First-principles data

When MoTiN2 [No. 149] is calculated with PET-OMat-S (machine-learned potential), the K0 is 299 GPa.

We ran MACE-MPA-0 (machine-learned potential) on TaLaBa2O6 [No. 148] (under biaxial strain of -1.2% in the (10-10) plane) and found that its strain-induced change in total energy is 1.990 meV atom⁻¹ and its mean in-plane stress σ∥ (positive = tensile) is -1.948 GPa.

We ran DFT-r2SCAN on B2PAs [P-4m2] (-1.5% biaxial strain in the (100) plane) and found that its strain-induced change in total energy is 7.450 meV atom⁻¹ and its mean in-plane stress σ∥ (positive = tensile) is -6.452 GPa.

We ran PET-MAD-S 1.6 (machine-learned potential) on SnTi3 [No. 221] (uniaxial [111] strain of +1%) and found that its strain-induced change in total energy is 0.809 meV atom⁻¹ and its applied uniaxial stress (σ > 0 for tension) is 1.515 GPa.

We ran PET-OMAD-S (machine-learned potential) on BaAuAl6 [P4/mmm] (remark: without LO-TO splitting) and found that its highest-frequency Γ mode without LO–TO splitting is 363 cm-1.

We ran DFT-HSE06 on AgYAs [No. 194] and found that its N(E) within ~0.2 eV of EF is 0.451 states/eV per atom, its shear modulus (VRH average) is 30.81 GPa, its Hill-averaged Young's modulus is 82.35 GPa, its Poisson's ratio (Voigt–Reuss–Hill average) is 0.336, its longitudinal sound velocity vl (polycrystalline) is 4.168 km s⁻¹ and its transverse elastic wave velocity in the polycrystal is 2.070 km s⁻¹.

When CuNi2Hf [No. 139] is calculated with MACE-MPA-0 (machine-learned potential), the shear modulus (VRH average) is 69.86 GPa, the Hill-averaged Young's modulus is 183.8 GPa, the c11 is 226.5 GPa, the c12 is 117.4 GPa, the c13 is 142.4 GPa and the c33 is 239.9 GPa.

When MoCrSi4C6 [No. 156] is calculated with r2SCAN+SOC, the total magnetic moment per atom is 0.17 μB per atom.

When Mg3CdO4 [Pmmm] is calculated with DFT (LDA), the mean atomic volume is 10.2 Å³/atom.

When Ir2Sc3Mg [No. 123] is calculated with PET-MAD-S 1.6 (machine-learned potential) (remark: without LO-TO splitting), the highest-frequency Γ mode without LO–TO splitting is 313 cm-1.

We ran optB88-vdW on HfTaSe2Te2 [P-3m1] (remark: without LO-TO splitting) and found that its highest-frequency Γ mode without LO–TO splitting is 226 cm-1.

We ran PET-OMat-S (machine-learned potential) on Al2NiRuTi2 [No. 187] and found that its min. optical phonon freq. at Γ (imag. as negative) is -89.47 cm-1.

We ran PET-OMat-S (machine-learned potential) on PtAuMoTa [No. 47] and found that its mean atomic volume is 16.4 Å³/atom.

We ran DFT-HSE06 on PbSn7Ir4 [No. 215] and found that its K0 is 129 GPa.

We ran DFT-PBEsol on AlInCaCl2F4 [No. 5] and found that its mean atomic volume is 20.2 Å³/atom.

When W3HfTa2 [No. 65] is calculated with SOGGA11, the mean atomic volume is 17.7 Å³/atom.

When MoWVSi6 [No. 42] is calculated with DFT-r2SCAN, the mean atomic volume is 13.1 Å³/atom.

When Be2Al2Si2P5N [P1] (-3.6% uniaxial strain along [100], other dimensions held) is calculated with DFT-PBEsol (remark: doubtful), the average high-frequency dielectric constant is 10.20 and the isotropically averaged refractive index n(λ → ∞) is 3.194.

When FeNi2Te4 [C2/m] (+1% biaxial strain in the (001) plane) is calculated with DFT (LDA), the N(E) within ~0.2 eV of EF is 0.846 states/eV per atom.

We ran DFT (LDA) on LaYTl2S4 [P2/m] (+0.8% biaxial strain in the (001) plane) and found that its mean atomic volume is 26.1 Å³/atom.

When SnZnLiNaSe4 [No. 7] (same cell size and shape as NaLiZnGeSe4) is calculated with DFT-r2SCAN, the min. optical phonon freq. at Γ (imag. as negative) is 36.01 cm-1, the average high-frequency dielectric constant is 5.189 and the isotropically averaged refractive index n(λ → ∞) is 2.278.

When FeCrV4 [No. 123] (under biaxial strain of +2% in the (001) plane) is calculated with DFT-HSE06, the min. optical phonon freq. at Γ (imag. as negative) is 108.6 cm-1.

When BaSb2O6 [No. 12] is calculated with r2SCAN+D3(BJ), the electron effective mass m* is 0.45 m_e.

When kesterite SnZnCu2Se4 (uniaxial [001] strain of -1%) is calculated with DFT-PBEsol, the min. optical phonon freq. at Γ (imag. as negative) is 58.06 cm-1, the lattice thermal conductivity (κxx + κyy + κzz)/3 at 300 K is 7.427 W m-1 K-1, the κL (⊥ c, 300 K) is 7.494 W m-1 K-1, the lattice thermal conductivity parallel to c (300 K) is 7.293 W m-1 K-1 and the κl,avg (300 K, no isotope scattering) is 7.529 W m-1 K-1. In the lab, SnZnCu2Se4 (I-4) shows a thermal conductivity of 3.75 W/(m K) (at slightly above 300 K, on a pressed powder). In the lab, unstrained SnZnCu2Se4 (I-4) shows a thermal conductivity of 3.3 W/(m K) (300 K) and a thermal conductivity of 3.2 W/(m K).